Calculated properties

Cd2V2O7 in C2/m was studied in SCAN, where its density equals 4.74 g/cm³.

As measured, NbReS4 (alloy, P-6m2) has an optical gap of 1.03 eV (1 layer, FTIR absorption onset). Within HSE06+D3, NbReS4 (niobium rhenium sulfide) in Pmma, #51 is found to have a calculated least direct gap of 1.90 eV, a density of 6.62 g/cm³ and an energy above competing phases of -90 meV/atom.

AsS2 in P2_1, #4 was studied in r2SCAN+rVV10, where its shear modulus equals 12 GPa and its Young's modulus equals 30 GPa.

Re2RuB in Cmcm was studied in DFT-r2SCAN, where its density equals 16.60 g/cm³, its energy above competing phases equals 48 meV/atom, its cohesive energy equals 6.99 eV/atom and its states at Fermi level equals 0.57 per eV per atom.

HfV3O8 in Pca21 was studied in r2SCAN+U (remark: the magnetic order is undecided), where its magnetic moment equals 0.25 μB/atom.

The (01-12) surface of MgPtO3 in R3c was studied in DFT-r2SCAN (remark: may be polar), where its surface energy equals 1.66 J/m2.

Within DFT-HSE06, Cs2SiO2F2 in Pnma, #62 is found to have a calculated least direct gap of 5.87 eV and a calculated band gap with spin-orbit coupling of 5.86 eV.

Within DFT-r2SCAN, BiAuP2S6 in R3, #146 is found to have a formation energy of -0.29 eV/atom.

Within Boltzmann equation in the hybrid HSE06, Cs2WO4 (caesium tungstate) in C2/m, #12 (temperature: 300) is found to have a mean width of the phonons, as a share of their frequency, at 300 K by the Boltzmann equation in HSE06 of 26.49 %.

ThNBr (thorium nitride bromide) in P4/nmm, #129 was studied in revTPSS, where its formation energy equals -2.00 eV/atom.

Within r2SCAN+rVV10, YSbO3 in Pnma, #62 is found to have a density of 5.89 g/cm³, an energy above competing phases of 149 meV/atom and a cohesive energy of 5.76 eV/atom.

Within DFT-r2SCAN, intermetallic Zr5Al3 in P-3m1, #164 (spin-orbit: if heavy) is found to have a logarithmic mean energy of the phonons that couple in r2SCAN, with any correction for spin-orbit coupling of 15.6 meV, a London penetration depth without defects in r2SCAN, with any correction for spin-orbit coupling of 100 nm, a coherence length without defects of 130 nm, a spread of the superconducting gap over the Fermi surface in r2SCAN, with any correction for spin-orbit coupling of 34 % and a product of λ and the phonons' mean square energy in r2SCAN, with any correction for spin-orbit coupling of 174 meV².

BaPdF5 (barium palladium fluoride) in C2/c, #15 was studied in DFT-r2SCAN, where its density equals 5.45 g/cm³, its energy above competing phases equals 15 meV/atom and its cohesive energy equals 4.19 eV/atom.

ScTiWC3 (scandium titanium tungsten carbide) in P3m1, #156 was studied in DFT-r2SCAN, where its calculated band gap equals 0.00 eV.

Within DFT-r2SCAN, CoAl5(BO3)6 in P-3, #147 is found to have a magnetic moment of 0.00 μB/atom.

Within r2SCAN0, Cs2Hf3O6(O2) in Immm, #71 is found to have a magnetic moment of 0.00 μB/atom.

Within DFT-r2SCAN, Be12SiB6 in P3m1, #156 is found to have a width of the clear window above the lowest plasmon of 0.00 eV, a width of the hyperbolic range of photon energy of 0.00 eV, a chroma C* of 15, a lightness L* of 53, a redness a* of 12 and a yellowness b* of -8.

Within DFT-r2SCAN, CaAl4Ti5N10 (calcium aluminum titanium nitride) in P3m1, #156 is found to have a bulk modulus of 233 GPa.

LiAlC in P63mc was studied in HSE06+D3, where its formation energy equals -0.14 eV/atom.

Experiment gives MgTe (F-43m) a band gap of 3.5 eV (quoted in the Experimental column of Table 1). Experiment gives MgTe (wurtzite, P63mc) a density of 3.85 g/cm³. Within HSE06+D3, B3 magnesium telluride is found to have a calculated least direct gap of 3.52 eV, a density of 3.93 g/cm³ and an energy above competing phases of 68 meV/atom.

Li4Ag2Te3 (lithium silver telluride) in P-3m1, #164 was studied in r2SCAN+D4, where its shear modulus equals 13.5 GPa and its Young's modulus equals 35.7 GPa.

LiZnTaO4 (lithium zinc tantalum oxide) in P4_322, #95 was studied in r2SCANh, where its formation energy equals -2.59 eV/atom.

Within rev-vdW-DF2, Sn2Ge2SeS3 in Pm is found to have a magnetic moment of 0.00 μB/atom.

Cs2HgGeSe4 in C2/c was studied in r2SCAN+rVV10, where its formation energy equals -0.87 eV/atom.

Within evGW0 from r2SCAN, ordered Ga2Te1.75Se1.25 in P1, #1 is found to have a least direct gap by evGW0 of 2.46 eV.

GeSb3O6 in P21 was studied in DFT-r2SCAN, where its volume equals 16.3 Å³/atom.

Mg8Ni3Mn2O13 (magnesium nickel manganese oxide) in Cm, #8 was studied in r2SCAN+U, where its formation energy equals -2.46 eV/atom.

Within DFT-r2SCAN, Ta9Ir8AuGa2Si7 in I-4m2, #119 is found to have a volume of 17.5 Å³/atom.

RbZnInAs2 (rubidium zinc indium arsenide) in Pnma, #62 was studied in HSE06+D3, where its calculated least direct gap equals 0.84 eV, its density equals 5.59 g/cm³ and its energy above competing phases equals -37 meV/atom.

Within DFT-r2SCAN, a (0 1 0) slab of LiGaAl3P3Se2 in Cmc2_1, #36 is found to have a surface energy of 0.23 J/m2.

SrAgInP2 (strontium silver indium phosphide) in P3m1, #156 was studied in DFT-r2SCAN, where its formation energy equals -0.64 eV/atom.

Fe4Sb2O(CO2)2F20 in P1, #1 was studied in r2SCAN+U+rVV10, where its formation energy equals -2.27 eV/atom.